First-principles data

La2O3 (P-3m1), +2.4% biaxial strain in the (10-10) plane; LDA (remark: without LO-TO splitting); highest phonon wavenumber at q = 0 (without LO–TO splitting) 443 cm^-1; vs expt.: unstrained La2O3 (P-3m1): highest zone-centre phonon = 408 cm⁻¹ (single crystal, Raman spectroscopy)
FePtPd6 (P4/mmm); EAM (force field) (remark: without LO-TO splitting); highest phonon wavenumber at q = 0 (without LO–TO splitting) 222 cm^-1
Al2PAs (P-4m2); GFN1-xTB (tight binding) (remark: without LO-TO splitting); highest phonon wavenumber at q = 0 (without LO–TO splitting) 389 cm^-1
ordered W0.5Mo0.5O3 (P4mm, tetragonal), (001) plane strained biaxially by -0.75%; PBE (remark: without LO-TO splitting); highest phonon wavenumber at q = 0 (without LO–TO splitting) 1008 cm^-1
rocksalt ZrC (Fm-3m, cubic), under 10 GPa; LDA (remark: without LO-TO splitting); highest phonon wavenumber at q = 0 (without LO–TO splitting) 482 cm^-1; vs expt.: ZrC (Fm-3m) at ambient pressure: zone-centre TO phonon = 13 THz (zone-centre optical mode, TO and LO not distinguished)
LiBaBi (P-62m, hexagonal), under uniaxial strain of -1% in the [0001] direction; PBE (remark: without LO-TO splitting); highest phonon wavenumber at q = 0 (without LO–TO splitting) 229 cm^-1
ordered Al0.5Ga0.5N (P3m1, trigonal), (11-20) plane strained biaxially by -1%; PET-MAD-S 1.6 (machine-learned potential) (remark: without LO-TO splitting); highest phonon wavenumber at q = 0 (without LO–TO splitting) 727 cm^-1
vacancy-ordered double perovskite Cs2SnCl6 (Fm-3m, cubic); r²SCAN (remark: without LO-TO splitting); highest phonon wavenumber at q = 0 (without LO–TO splitting) 298 cm^-1; vs expt.: highest zone-centre phonon = 308 cm⁻¹ (vacancy-ordered double perovskite, powder, Raman spectroscopy)
PtPd2IrSi4 (Pm); SevenNet-l3i5 (machine-learned potential) (remark: without LO-TO splitting); highest phonon wavenumber at q = 0 (without LO–TO splitting) 371 cm^-1
Fe4PtNi3 (Cmmm, orthorhombic); EAM (force field) (remark: without LO-TO splitting); highest phonon wavenumber at q = 0 (without LO–TO splitting) 290 cm^-1
RbLuSe2 (R-3m); SevenNet-0 (machine-learned potential) (remark: without LO-TO splitting); highest phonon wavenumber at q = 0 (without LO–TO splitting) 158 cm^-1
HfMoO5 (Pmn2_1, orthorhombic); SevenNet-l3i5+D3(BJ) (machine-learned potential) (remark: without LO-TO splitting); highest phonon wavenumber at q = 0 (without LO–TO splitting) 864 cm^-1